With LDA, we obtain for ScSbO4 in P2/c a theoretical direct gap E_g,dir of 2.963 eV. With PBEsol, we obtain for KRb3Pt2H4 in P-4m2 (uniaxially strained by -2.4% along [100], zero transverse strain) (remark: without LO-TO splitting) a highest phonon wavenumber at q = 0 (without LO–TO splitting) of 2010 1/cm. Calculations on CoPd5GeSi2 in Amm2 with MACE-MPA-0 (machine-learned potential) yield an atomic volume of 14.2 Å3/atom. Calculations on TiFeCoSi in F-43m (ε_biax = +0.75% in the (001) plane) with MACE-MPA-0 (machine-learned potential) yield an energy relative to the unstrained structure of 1.605 meV atom⁻¹ and a direction-averaged in-plane stress σ_ip (positive for tension) of 2.973 GPa. With r2SCAN, we obtain for TiCu2 in Fd-3m (remark: doubtful: two programs disagree under PBEsol) a highest spin magnetic moment among all atomic sites of 1.411 Bohr magnetons. Calculations on K2TlAsBr6 in R3 (at the lattice parameters of K2TlAsCl6) with r2SCAN yield an average nearest-neighbour interatomic distance of 2.747 Å and a mean distance between the Br site and its first-shell neighbors of 2.611 Å. With LDA, we obtain for Ga2Al3As3Sb2 in Imm2 (ε_biax = +1.5% in the (001) plane) a theoretical E_g of 0.55 eV. Calculations on Ti3Ni3In2Ga in Amm2 with MACE-MPA-0 (machine-learned potential) yield a G_VRH of 42.33 GPa, a Young's modulus (Voigt–Reuss–Hill average) of 114.2 GPa, a frequency of the highest optical mode at Γ in the computed cell of 252.6 1/cm, an enthalpy of mixing ΔH_mix from the P-62m end members TiNiGa and TiNiIn of -3.996 meV atom⁻¹, a ν_H of 0.349 and a longitudinal acoustic velocity (polycrystalline average) of 4.965 km s⁻¹. With HSE06, we obtain for ordered Sn0.4Ge0.6 in C2/m a density of states N(E) averaged over approximately E_F ± 0.4 eV of 0.025 states/eV per atom. Calculations on ordered Hg0.25Mg0.75Te in Amm2 (uniaxially strained by +1% along [001]) with HSE06 yield a theoretical E_g of 1.70 eV. With HSE06, we obtain for NbF2Cl2 in P2/c (at 4.5 GPa) a theoretical E_g of 0.00 eV. With r2SCAN, we obtain for monoclinic AlNbO4 in C2/m (+3% uniaxial strain along [010]) an atomic volume of 11.9 Å3/atom. With HSE06, we obtain for NaAg3Br3I in P4/mmm a frequency of the highest optical mode at Γ in the computed cell of 177.6 1/cm. With WC, we obtain for Sr2OI2 in Ibam an atomic volume of 30.7 Å3/atom. As measured, it has a volume of 31.09 Å³/atom (173 K, diffraction). Calculations on CsVOBr2Cl2 in C2 with PET-OMAD-S (machine-learned potential) (remark: doubtful: the cell and its end members may not have kept one structure) yield an enthalpy of mixing ΔH_mix from the C2 end members CsVOCl4 and CsVOBr4 of -0.783 meV atom⁻¹. With PBEsol, we obtain for TiSi4C5 in P3m1 (remark: without LO-TO splitting) a highest phonon wavenumber at q = 0 (without LO–TO splitting) of 879 1/cm. With PBEsol, we obtain for rock-salt CaO in Fm-3m (uniaxially strained by +1.5% along [110]) an atomic volume of 13.7 Å3/atom. Experimentally, unstrained CaO (Fm-3m) has a volume of 13.91 Å³/atom (diffraction). With HSE06, we obtain for TiNH in F-43m (at the lattice parameters of ZrNH) (remark: doubtful) a minimum optical phonon frequency ω_min at the Γ point (imaginary modes negative) of -302.6 1/cm. With evGW0@r2SCAN, we obtain for In2Al5As6Sb in R3m (remark: doubtful) a theoretical direct gap E_g,dir of 0.741 eV. Calculations on Ag2ZnSnTe4 in I-42m with SCAN0 yield an atomic volume of 31.5 Å3/atom. With HSE12s, we obtain for Cr3N in P6_322 (remark: without LO-TO splitting) a highest phonon wavenumber at q = 0 (without LO–TO splitting) of 649 1/cm. Calculations on Ag4SnSb in P4/mmm (ε_biax = +1.5% in the (110) plane) with PBEsol yield a minimum optical phonon frequency ω_min at the Γ point (imaginary modes negative) of 40.42 1/cm. With WC, we obtain for delafossite PdCoO2 in R-3m a formation energy per atom of -0.91 eV atom⁻¹. With LDA, we obtain for Ti2TaNbN4 in I4/mmm (remark: doubtful: it includes the strain energy of another functional's geometry) a formation energy per atom of -1.79 eV atom⁻¹. With LDA, we obtain for ScBrI2 in Cm (remark: without LO-TO splitting) a highest phonon wavenumber at q = 0 (without LO–TO splitting) of 343 1/cm. Calculations on Mg2HfTiO6 in R3 (uniaxially strained by -0.75% along [0001]) with PBEsol yield an energy relative to the unstrained structure of 0.425 meV atom⁻¹ and a σ (uniaxial, tension positive) of -1.685 GPa. Calculations on AuCd-type NbPt with r2SCAN+SOC yield a theoretical E_g of 0.00 eV. When NbPt (phase not stated) is measured, the band gap is 0 eV (a metal, no gap). Calculations on ordered Sn0.5Ge0.5 in C2/m (at 4 GPa) with PBEsol yield a density of states N(E) averaged over approximately E_F ± 0.2 eV of 0.022 states/eV per atom. Calculations on Cd3PbSe4 in Pmmm with AM05 yield an atomic volume of 24.0 Å3/atom. With N12, we obtain for Ba3Mg3SbAs2H3 in R3 (remark: doubtful) an electron band mass of 0.27 m_0. With LDA, we obtain for CsLi2SeCl in I4mm (remark: doubtful) a directionally averaged hole effective mass (harmonic mean) of 1.425 m_0. With LDA (VWN), we obtain for NbSn3S8 in P-3m1 (remark: doubtful: it includes the strain energy of another functional's geometry) an enthalpy of mixing ΔH_mix from the P-3m1 end members SnS2 and NbS2 of 72.75 meV atom⁻¹.